DFT results

* Hf$_2$Ti$_2$CN in Pm: DFT (LDA) average volume per atom 13.7 Å^3/atom
* MgGeO$_3$ (magnesium metagermanate) in R32: DFT (r2SCAN) average volume per atom 9.6 Å^3/atom [expt.: MgGeO3 (C2/c): volume = 10.88 Å³/atom (293 K, diffraction)]
* ordered Ge$_{0.25}$Si$_{0.75}$ in P-4m2, +0.8% axial strain in the [100] direction: DFT (PBEsol) average volume per atom 20.7 Å^3/atom
* Sc2RhZn in P4/mmm: MACE-MPA-0 (machine-learned potential) average volume per atom 17.6 Å^3/atom
* Al3As2Sb in Pmn21: PET-MAD-S 1.6 (machine-learned potential) average volume per atom 25.0 Å^3/atom
* YRuGa in P-62m: hybrid DFT (HSE06) average volume per atom 18.4 Å^3/atom
* Cd2ICl5 in C2: DFT (PBEsol) average volume per atom 35.0 Å^3/atom
* VCoSb in F-43m, at 2.5 GPa: DFT (PBEsol) average volume per atom 15.6 Å^3/atom
* In$_2$Te in Cmcm, -2% isotropic strain within the (100) plane: DFT (PBEsol) average volume per atom 28.8 Å^3/atom
* Cs$_2$TiF$_4$Cl$_2$ in C2/m, at p = 1 GPa: HISS average volume per atom 22.8 Å^3/atom
* Ti$_4$NiAu in P4/mmm: PET-OMat-S (machine-learned potential) average volume per atom 15.9 Å^3/atom
* YSc2Pd3 in P4/mmm: DFT (PBEsol) average volume per atom 18.5 Å^3/atom
* ScIrGa2 in Cmcm, +1.5% uniaxial strain along [010]: DFT (PBEsol) average volume per atom 16.5 Å^3/atom
* ordered Al$_{0.2}$Ga$_{0.8}$P$_{0.8}$Sb$_{0.2}$ in R3m: DFT (LDA) average volume per atom 21.3 Å^3/atom
* pyrite-type lead(IV) oxide: DFT (r2SCAN) average volume per atom 13.0 Å^3/atom [expt.: PbO2 (P42/mnm): volume = 13.87 Å³/atom (diffraction)]
* ZrTaMo$_3$ in Fmm2: MACE-MPA-0 (machine-learned potential) average volume per atom 17.4 Å^3/atom
* AlPO$_4$ (aluminum orthophosphate) in I-4: DFT (PBEsol) average volume per atom 15.8 Å^3/atom [expt.: volume = 12.94 Å³/atom (diffraction)]
* ordered AlAs$_{0.5}$P$_{0.5}$ in P-4m2: DFT (LDA) average volume per atom 21.1 Å^3/atom
* VMo2AlC2 in P63/mmc: DFT (PBEsol) average volume per atom 11.6 Å^3/atom
* Sn7Ge3PbSi in P3m1, at 4.5 GPa: DFT (LDA) average volume per atom 27.1 Å^3/atom
* As3SbSe2Te4 in R3m: r2SCAN+D3(BJ) average volume per atom 27.1 Å^3/atom
* Ti2In in P63/mmc: PET-OMAD-S (machine-learned potential) average volume per atom 17.9 Å^3/atom
* Ca$_2$PdIn in P4/mmm: DFT (PBEsol) average volume per atom 24.0 Å^3/atom
* Mo$_2$Si in P-31m: PET-OMAD-S (machine-learned potential) average volume per atom 17.2 Å^3/atom